Calculated properties

formula	symmetry	system	theory	computed band gap [eV]	observed
defect chalcopyrite ZnGa2Te4	I-4	-	B3LYP	2.08	band gap = 1.35 eV (defect chalcopyrite, 298 K, structure assignment uncertain)
rhombohedral potassium niobium oxide	-	-	DFT-LDA	2.25	-
MgCd2HgS4	Pm	-1.2% uniaxial strain along [001]	DD-RSH-CAM	2.70	-
K2SiCl6	Fm-3m	-	hybrid DFT (HSE06)	4.63	-
rock-salt thallous iodide	-	on the lattice of TlAt	optB88-vdW	2.20	unstrained TlI (Cmcm): band gap = 2.87 eV (single crystal, 2 K, polarised reflectance)
distrontium germanide	Fm-3m	-1.5% uniaxial strain along [111]	MN12-SX	0.75	-
Zn2PdBa	R-3m	-	HSE12s+SOC	0.00	-
AlOsMn	P4/nmm	+1% uniaxial strain along [100]	hybrid DFT (HSE06)	0.00	-
TiPdPtGa	F-43m	-	HSE12s	0.00	-
Al3Ga2Ti	P-4m2	-	hybrid DFT (HSE06)	0.00	-
Ga6InSb5As2	R3m	-	optB86b-vdW	0.00	-
CuTaO3	C2/m	-	M06-SX	3.48	CuTaO3 (R-3c): band gap = 2.23 eV (powder, diffuse reflectance)